Crystal, Symmetry, System, Theory, Cell volume per atom [Å³ per atom], experiment
O3Pb2, P2_1/c, uniaxial strain ε = +3% along [100], SevenNet-l3i5 (machine-learned potential), 16.6, unstrained O3Pb2 (P21/c): volume = 15.28 Å³/atom (diffraction)
GeMn3Nb2, R-3m, -, MACE-MPA-0 (machine-learned potential), 13.7, -